Computed values

Calculations on a neutral Va$_{\mathrm{Se}}$ center (site 1 of 3) in a sheet of Mo$_4$Se$_7$S (36-atom supercell) with DFT-PBE (remark: doubtful) yield an ionization potential (IP) of 5.33 eV.

With DFT-HSE06, we obtain for the TiO$_2$ (10-11) surface (P3$_2$21, no. 154) (d$_{slab}$ = 7.8 Å) an ionization potential (IP) of 8.96 eV. Experimentally, TiO2 (phase not stated) has an ionisation energy of 7.3 eV.

Calculations on a free-standing 2D crystal of BN (P-6m2, no. 187) (2L) with DFT-HSE06 (remark: doubtful) yield an ionization potential (IP) of 6.68 eV.

With PBE+D3(BJ), we obtain for the (110) face of sphalerite (ZnS) (d$_{slab}$ = 7.6 Å) an ionization potential (IP) of 6.09 eV. Experiment gives it an ionisation energy of 7.5 eV ((110) face, photoemission).

Calculations on a free-standing 2D crystal of SnPtS$_4$ (P2/m, no. 10) (2L) with DFT (LDA) yield an ionization potential (IP) of 6.26 eV.

Calculations on the (100) surface of PdPtS2 (P2/m) (9.2 Å film) with DFT-PBE yield an ionization potential (IP) of 5.42 eV.

With PBE+D3(BJ), we obtain for a sheet of WMoS4 (Cm) (1 layer) an ionization potential (IP) of 5.78 eV.

With WC, we obtain for the α-quartz SiO$_2$ (0001) surface (P3$_2$21, no. 154) (d$_{slab}$ = 9.1 Å) an ionization potential (IP) of 8.43 eV. Experiment gives SiO2 (amorphous) an ionisation energy of 9.4 eV.

With SCAN, we obtain for a free-standing 2D crystal of SbAsN$_2$ an ionization potential (IP) of 5.09 eV.

Calculations on the (11-20) surface of GaAl2Sb3 (P3m1) (4.4 Å film) with DFT (LDA) yield an ionization potential (IP) of 5.10 eV.

Calculations on the chalcopyrite MgSnAs$_2$ (110) surface (d$_{slab}$ = 6.5 Å) with HSE06@PBE yield an ionization potential (IP) of 5.51 eV.

With vdW-DF-cx, we obtain for a sheet of gamma-In2S3 (P-3m1) (2 layers) an ionization potential (IP) of 6.81 eV.